r²SCAN predicts that MnCoGe (Pnma) has a net magnetic moment μ of 1.34 μ_B/atom. As measured, MnCoGe (Pnma) has a saturation moment per atom of 1.29 μB (TiNiSi type). GGA-PBEsol predicts that inverse Heusler CoMn2Si has an average volume per atom of 10.7 Å^3/atom. r²SCAN gives As2CuMgY (P3m1) (remark: doubtful) a c33 of 95.94 GPa, a νH of 0.241 and a vL (polycrystal) of 4.971 km s⁻¹. r²SCAN predicts that As2Ba2CuLi (Amm2) (superlattice period 2 + 2) has an effective mass of electrons of 0.23 m_e. LAK gives LiNbO3-type zinc metagermanate (R3c) a formation energy per atom of -1.80 eV atom⁻¹. r²SCAN-L predicts that InSn (P4/nmm) (superlattice period 2 + 2) has an average volume per atom of 27.5 Å^3/atom. LDA gives triiron aluminide (Pm-3n) a net magnetic moment μ of 1.42 μ_B/atom. As measured, Fe3Al (Fm-3m) has a saturation moment per atom of 1.3 μB. r²SCAN predicts that AlNbZr (P4/nmm) has an average volume per atom of 19.4 Å^3/atom. HSE gives rutile NbO2 (P42/mnm) a calculated Eg of 0.00 eV. Experiment gives NbO2 (I41/a) a band gap of 0.88 eV. HSE12 gives In2Mg4Pt3Rh3 (P4/mmm) (superlattice period 1 + 1) (remark: doubtful) a density of electronic states g(E) within roughly 0.4 eV on either side of the Fermi level of 0.172 states/eV per atom. HSE predicts that BiCs2PdSb (C2/m) (superlattice period 2 + 2) has a mean interatomic distance between antimony and its 3 nearest neighbouring atoms of 2.702 Å and a mean interatomic distance between bismuth and its 3 nearest neighbouring atoms of 2.815 Å. GGA-PBEsol predicts that Ca2CuNi3Si2 (P3m1) has a c33 of 116.8 GPa, a c44 of 23.30 GPa, a νH of 0.276, a vL (polycrystal) of 5.541 km s⁻¹, a vt (polycrystal) of 3.081 km s⁻¹ and a Debye temperature from elastic constants of 399.8 K. WC gives Mo2RhNi (Pmmn) (remark: doubtful: it includes the strain energy of another functional's geometry) a formation energy per atom of -0.13 eV atom⁻¹. PET-MAD-S 1.6 (machine-learned potential) gives matlockite-type BaFI an average volume per atom of 29.2 Å^3/atom. Measurements on it find a volume of 28.74 Å³/atom (diffraction). PET-OMat-S (machine-learned potential) predicts that Ti2Ni (I4/mmm) has a formation energy per atom of -0.31 eV atom⁻¹. When Ti2Ni (Fd-3m) is measured, the formation enthalpy is -20 kcal/mol (298 K). r²SCAN predicts that MgGeSb2 (I-42d) has a mh* (harmonic average over directions) of 0.123 m_e. PET-OMAD-S (machine-learned potential) gives yttrium disilicide (P6/mmm) an average volume per atom of 18.6 Å^3/atom. Measurements on YSi2 (P6/mmm) find a volume of 17.71 Å³/atom (diffraction). PET-OMat-S (machine-learned potential) gives MnCo2Sn (Fm-3m) an average volume per atom of 13.4 Å^3/atom. As measured, MnCo2Sn (Fm-3m) has a volume of 13.57 Å³/atom (diffraction). LDA gives AuAlZn (P4/mmm) (4 + 4 superlattice) a density of electronic states g(E) within roughly 0.4 eV on either side of the Fermi level of 0.314 states/eV per atom. r²SCAN gives AuMgPtTa (P4mm) (superlattice period 1 + 1) a formation energy per atom of -0.53 eV atom⁻¹. GGA-PBEsol gives Cu2GeZn2 (P-3m1) a density of electronic states g(E) within roughly 0.4 eV on either side of the Fermi level of 0.238 states/eV per atom and a frequency of the highest optical mode at Γ in the computed cell of 233.4 cm^-1. rSCAN gives GeNiSi (P4/nmm) (superlattice period 1 + 1) a formation energy per atom of -0.20 eV atom⁻¹. SevenNet-l3i5 (machine-learned potential) predicts that Cd2Nb4TiZr (Pmmm) (superlattice period 2 + 2) has a bulk modulus K of 145 GPa. LDA predicts that CoNiFeCu (Pmn21) (2 + 2 superlattice) has a density of electronic states g(E) within roughly 0.4 eV on either side of the Fermi level of 0.999 states/eV per atom, a spin polarization near EF of -47.12 % and a maximum atom-resolved spin moment of 2.438 μ_B.